Calculated properties

BiO6SbSn (space group P312, #149) by DFT (r2SCAN) -> atomic volume 14 Å³/atom
AlSbO4 (space group I41md) by hybrid DFT (HSE06) -> atomic volume 10 Å³/atom
Pd4Cu3In (space group P4/nmm) by DFT (r2SCAN) -> atomic volume 14 Å³/atom
BaAg6As2 (space group P4/mmm) by DFT (r2SCAN) -> atomic volume 21 Å³/atom
CaPt2Si2 (space group I4/mmm, #139) by DFT (r2SCAN) -> atomic volume 17 Å³/atom
Zr2TiN3 (space group P-3m1) by DFT (r2SCAN) -> atomic volume 11 Å³/atom
trititanium pentaoxide (space group C2/m, #12) by DFT (r2SCAN) -> atomic volume 11 Å³/atom; vs expt.: volume = 10.93 Å³/atom (diffraction)
Rb2TiMo3O12 (space group R32) by DFT (r2SCAN) -> atomic volume 15 Å³/atom
LiMgRuGa (space group F-43m) by DFT (PBE) -> atomic volume 15 Å³/atom
MnP-type palladium monosilicide (space group Pnma, #62) by DFT (r2SCAN) -> atomic volume 15 Å³/atom; vs expt.: volume = 14.65 Å³/atom (diffraction)
F14Hg2Sn3 (space group I4/m, #87) by DFT (r2SCAN) -> atomic volume 18 Å³/atom
Be4Pd3Rh (space group Im-3m, #229) by DFT (r2SCAN) -> atomic volume 11 Å³/atom
C2GeNbTi2 (space group P6_3/mmc, #194) by DFT (r2SCAN) -> atomic volume 13 Å³/atom
NaOTl (space group I4/m, #87) by r2SCAN+rVV10 -> atomic volume 20 Å³/atom
KS2Sc (space group R-3m, #166) by DFT (r2SCAN) -> atomic volume 23 Å³/atom; vs expt.: volume = 22.76 Å³/atom (292 K, diffraction)
BaTlP (space group P63/mmc) by r2SCAN+rVV10 -> atomic volume 30 Å³/atom